Task: estimate the HSEsol result for HfRh4In2Si (hafnium rhodium indium silicide) (P4/mmm, no. 123).
Answer: volume 15.2 Å³ per atom

Task: estimate the PET-MAD-S 1.6 (machine-learned potential) result for CaBrCl (Cmmm).
Answer: volume 31.0 Å³ per atom

Q: What does EAM (force field) give for AgPtCuAl5 (P4mm) (-1.5% uniaxial strain along [001]) (remark: doubtful: it relaxed to a cell whose proportions differ from the given one's by over 8%)?
A: The volume is 15.6 Å³ per atom.

Q: What does r2SCAN+D3(BJ) give for C2Cl16Si6 (P-1) (at 1.5 GPa)?
A: The volume is 22.3 Å³ per atom.

Q: What does DFT-r2SCAN give for Ba6MgAu (I4/mmm)?
A: The volume is 50.3 Å³ per atom.

Task: estimate the DFT-r2SCAN result for MgAl2Ga (I-4m2).
Answer: volume 17.2 Å³ per atom

Task: estimate the WC result for rock-salt germanium monosulfide (Fm-3m, no. 225).
Answer: volume 19.1 Å³ per atom
In experiments on GeS (Pnma), the volume is 20.54 Å³/atom (diffraction).

Task: estimate the PET-MAD-S 1.6 (machine-learned potential) result for Fr2AgBr6 (francium silver bromide) (Fm-3m, no. 225).
Answer: volume 34.3 Å³ per atom

Q: What does DFT-PBEsol give for KTlInTiCl6 (R3) (+2% biaxial strain in the (11-20) plane)?
A: The volume is 29.1 Å³ per atom.

Q: What does r2SCAN+rVV10 give for CaSnCl4 (calcium tin chloride) (C2/m, no. 12) ((100) biaxial strain, ε = +1.2%)?
A: The volume is 28.7 Å³ per atom.

Task: estimate the r2SCAN+rVV10 result for the Y-Rh-Zn compound YRh2Zn3 (P6/mmm, no. 191).
Answer: volume 16.3 Å³ per atom

Task: estimate the SevenNet-0 (machine-learned potential) result for Sc2SiSe (R-3m, no. 166) (-1.5% uniaxial strain parallel to [11-20]).
Answer: volume 20.7 Å³ per atom

Task: estimate the DFT-r2SCAN result for ordered GaSb0.25As0.75 (P6_3mc, no. 186).
Answer: volume 24.2 Å³ per atom

Task: estimate the DFT-r2SCAN result for the Pt-Ni-Cu-Al compound Pt3Ni2CuAl6 (Cmmm, no. 65).
Answer: volume 13.4 Å³ per atom

Q: What does rigid-ion Morse (force field) give for NiCr2SnO6 (R3)?
A: The volume is 10.5 Å³ per atom.

Q: What does BLYP give for Ti3Rh2Cu2Al (Pmm2) (+2.4% biaxial strain in the (001) plane)?
A: The volume is 15.6 Å³ per atom.